Computed values

Formula, Space group, Case, Method, Remark, Result, experimental value
ordered PbS0.4Se0.2Te0.4, "I4mm, no. 107", "under biaxial strain of +2.4% in the (110) plane, other dimensions fixed", DFT-r2SCAN, -, direction-averaged hole mass mh (harmonic mean) 0.444 m_e; strain energy 9.994 meV per atom; mean biaxial stress (tension positive) 2.031 GPa, -
ZnAuSb, "P63mc, no. 186", biaxially strained by +3% in the (0001) plane, DFT-PBEsol, -, volume per atom 22.1 Å³ per atom, -
LaCN2Cl, P21/m, -3.6% biaxial strain in the (001) plane, revTPSS, -, strain energy 28.23 meV per atom; mean biaxial stress (tension positive) -8.007 GPa, -
Ni3CuAl6, "P3m1, no. 156", -, MACE-MPA-0 (machine-learned potential), -, ΔEf -0.52 eV atom⁻¹, -
Cs2Cu2HfTe4, "C222, no. 21", -, rSCAN, doubtful: it includes the strain energy of another functional's geometry, ΔEf -0.81 eV atom⁻¹, -
BaYFe2O5, "P4/mmm, no. 123", -, PBEsol+SOC, -, total magnetic moment per atom 0.77 μ_B/atom, -
Ta4RuCo4Ni, "P4/mmm, no. 123", -, DFT-r2SCAN, -, average DOS within approximately ±0.2 eV of the Fermi level 0.589 states/eV per atom; degree of spin polarisation around EF 25.31 %; maximum local spin moment 1.637 μ_B, -
hcp Al, -, +5.4% [0001]/[11-20] shear strain, LAK, -, average DOS within approximately ±0.2 eV of the Fermi level 0.379 states/eV per atom; average Fermi velocity 14.93 10⁵ m/s, -
BaCaCdP2, "Cmc21, no. 36", -, PBEsol+D3, -, direction-averaged hole mass mh (harmonic mean) 0.281 m_e, -
ordered Hf0.5Zr0.5WSi, "Amm2, no. 38", using the HfTiW2Si2 cell parameters, DFT-HSE06, -, average DOS within approximately ±0.2 eV of the Fermi level 0.319 states/eV per atom, -
chalcopyrite AgAlSe2, I-42d, -, MN15-L, -, theoretical energy band gap 2.12 eV, band gap = 2.55 eV (chalcopyrite)
Zr2MoSi2, "P4/mbm, no. 127", -, PBEsol+SOC, -, average DOS within approximately ±0.2 eV of the Fermi level 0.368 states/eV per atom, -
NbRu5CoAl5, "I-4m2, no. 119", P = 12 GPa, rev-vdW-DF2, -, average DOS within approximately ±0.4 eV of the Fermi level 0.538 states/eV per atom, -
Ni4Cu3, "I4/mmm, no. 139", biaxially strained by +0.75% in the (001) plane, DFT-r2SCAN, -, (001) out-of-plane strain -0.999 %, -
AgSnTlS3, "Cmcm, no. 63", -, HSEsol, -, theoretical smallest direct gap 1.002 eV; 50th-percentile optical transition energy 4.067 eV, -
Cs2UO2Cl4, "C2/m, no. 12", biaxially strained by +4.5% in the (010) plane, r²SCAN+SOC, -, theoretical energy band gap 2.36 eV, -
Pt3Te2, "R32, no. 155", -, PET-OMat-S (machine-learned potential), without LO-TO splitting, highest Γ-point phonon frequency 169 cm⁻¹, -
Li2HgSiS2Se2, "Aem2, no. 39", -, DFT-PBEsol, -, ΔEf -0.79 eV atom⁻¹, -
InGaAl3P5, R3m, +1.2% biaxial strain in the (0001) plane, SCAN, doubtful, electron effective mass m* 0.37 m_e, -
NaPbCoH6, F-43m, -, DFT-PBEsol, -, ΔEf -0.07 eV atom⁻¹, -
C16H20S2, "P-1, no. 2", -, v2-sregTM, doubtful, direction-averaged hole mass mh (harmonic mean) 3.276 m_e, -
U2N2Te, "I4/mmm, no. 139", +1.8% [100]/[001] shear strain, DFT-r2SCAN, -, average DOS within approximately ±0.2 eV of the Fermi level 0.520 states/eV per atom; degree of spin polarisation around EF 100 %; maximum local spin moment 1.973 μ_B, -
C4H6Cl10Ge4, P-1, -, r²SCAN+D3(BJ), -, volume per atom 19.4 Å³ per atom, -
CrVO4-type GaPO4, -, using the AlPO4 cell parameters, DFT-HSE06, -, theoretical energy band gap 5.71 eV, unstrained GaPO4 (P3121): band gap = 7.1 eV